First-principles data

formula  space group  case  observed  functional  remark  result
MgNd₂Ni₂  No. 127  -  -  DFT (PBE)  -  volume 21.8 Å³/atom
hcp zinc  No. 194  under 8 GPa  -  SCAN  -  density of states within about 0.2 eV of the Fermi level 0.158 states/eV per atom; mean Fermi velocity 15.26 10⁵ m/s
alpha-silicon nitride  -  under biaxial strain of +0.5% in the (112̄0) plane  unstrained Si3N4 (P31c): optical gap 5.6 eV (powder, diffuse reflectance edge)  HSE06+D4  -  calculated smallest direct gap 6.186 eV
W₂VGeSi₅  No. 8  -  -  DFT (PBE)  -  formation energy -0.30 eV/atom
TiFe₃Co₂  No. 65  -  -  PET-OMat-S (machine-learned potential)  -  bulk modulus 159 GPa
ScCu₆Al₆  No. 71  -  -  DFT (r2SCAN)  -  density of states within about 0.4 eV of the Fermi level 0.279 states/eV per atom
InScSTe₂  -  freestanding sheet, -1% equibiaxial in-plane strain  -  PET-OMat-S (machine-learned potential)  without LO-TO splitting  highest zone-center phonon frequency 274 cm-1
α-gallium oxide  No. 167  under biaxial strain of -1% in the (0001) plane  unstrained Ga2O3 (α (corundum), R-3c): smallest direct gap 5.3 eV  HSE06@PBE  -  calculated smallest direct gap 4.291 eV
aluminum antimonide  -  under biaxial strain of +1.2% in the (111) plane  unstrained AlSb (zincblende, F-43m): hole mass 0.4 m_e (300 K)  DFT (PBE)  -  hole mass (harmonic mean over directions) 0.157 m_e; energy relative to the unstrained cell 2.760 meV/atom; mean in-plane stress, positive in tension 1.274 GPa
ordered Ga₀.₅Al₁.₅O₃  No. 6  under biaxial strain of +1.6% in the (001) plane  -  DFT (PBEsol)  -  energy relative to the unstrained cell 7.328 meV/atom; mean in-plane stress, positive in tension 7.845 GPa
silicon carbide  No. 156  under biaxial strain of -0.75% in the (0001) plane  unstrained SiC (phase not stated): electronic permittivity 6.7 (approximate)  DFT (PBE)  -  lowest optical phonon at the zone centre (negative if imaginary) 164.6 cm⁻¹; mean electronic relative permittivity 7.050
silicon diselenide  No. 72  under 8 GPa  -  r2SCAN+D3(BJ)  -  calculated smallest direct gap 1.745 eV
MgCd₂ZnTe₄  No. 8  -  -  DFT (r2SCAN)  -  mean electron effective mass 0.13 m_e
In₂S₂Te  No. 139  -  -  PET-MAD-S 1.6 (machine-learned potential)  -  lowest optical phonon at the zone centre (negative if imaginary) 44.45 cm⁻¹
GeZrSi2O8  Amm2  at 1.5 GPa  -  DFT (PBE)  doubtful  hole mass (harmonic mean over directions) 4.427 m_e
SbAlNP  P3m1  on the lattice of GaAlNP  -  DFT (PBEsol)  -  mean distance to the nearest neighbour 2.114 Å; mean distance from the Sb site to its first shell of neighbours 2.290 Å